Simulation summary

Q: What does Boltzmann equation in PET-MAD (on a structure that the potential relaxed and DFT didn't) give for anatase-type ZrO2 (temperature: 600)?
A: The mean lattice thermal conductivity at 600 K by the Boltzmann equation in a learned potential is 4.70 W/(m K), the lattice thermal conductivity in its best direction at 600 K by the Boltzmann equation in a learned potential is 5.50 W/(m K), the lattice thermal conductivity in its worst direction at 600 K by the Boltzmann equation in a learned potential is 3.10 W/(m K), the ratio of the best direction's lattice thermal conductivity to the worst's at 600 K by the Boltzmann equation in a learned potential is 1.78, the mean lattice thermal conductivity with one isotope of each element at 600 K by the Boltzmann equation in a learned potential is 4.70 W/(m K) and the mean width of the phonons, as a share of their frequency, at 600 K by the Boltzmann equation in a learned potential is 6.2 %.

Task: estimate the HSE result for chalcopyrite AlCuTe2.
Answer: calculated least direct gap 2.26 eV
As measured, it has a band gap of 2.06 eV.

Task: estimate the r²SCAN result for In2Th (space group P6/mmm).
Answer: volume 26.9 Å³ per atom

Task: estimate the r²SCAN result for Nb2BaO6 (space group P-3).
Answer: volume 15.7 Å³ per atom
Measurements on Nb2BaO6 (P21/c) find a volume of 13.86 Å³/atom (diffraction).

Task: estimate the r²SCAN result for Nb2CS MAX phase (space group P63/mmc).
Answer: volume 13.8 Å³ per atom

Q: What does r2SCAN+rVV10 give for IrNiCa2N2 (space group P42/mnm)?
A: The density is 6.45 g/cm³, the cohesive energy is 5.22 eV/atom and the states at Fermi level is 0.38 per eV per atom.

Task: estimate the PBEsol, for the best-conducting or the mean polarisation result for GeSb (space group Fm-3m) (wavelength: 532, thickness: 10).
Answer: energy of the lowest plasmon for the best-conducting or the mean polarisation 4.85 eV

Task: estimate the r2SCAN+rVV10 result for ThCrKS4 (space group I4mm).
Answer: magnetic moment 0.43 μB per atom

Q: What does r²SCAN give for HgSrF4 (space group C2/c)?
A: The highest vibration at Γ, without the longitudinal shift is 389 cm⁻¹, the strongest Raman line between 120 and 400 cm⁻¹ is 123 cm⁻¹, the scattering efficiency of the strongest Raman line between 120 and 400 cm⁻¹ is 79.3 10⁻⁹ per cm and steradian, the scattering efficiency of all the Raman lines between 120 and 400 cm⁻¹, longitudinal ones aside is 205.5 10⁻⁹ per cm and steradian and the share of the strongest Raman line between 120 and 400 cm⁻¹ in the spectrum's area is 24 %.

Task: estimate the r²SCAN result for Na2S4O6·2H2O (space group C2).
Answer: volume 13.3 Å³ per atom

Q: What does the learned potential PET-MAD, at its own relaxed structure and not DFT's give for RuWB (space group Ima2)?
A: The volume in a learned potential, at its own relaxed structure is 11.51 Å³ per atom, the formation energy in a learned potential, at its own relaxed structures is -0.259 eV per atom and the energy above rivals in a learned potential, at its own relaxed structures is 53 meV per atom.

Task: estimate the r2SCAN+rVV10 result for ZnCu2Cl4 (space group I-42m) (remark: without LO-TO splitting).
Answer: highest zone-center phonon 288 cm⁻¹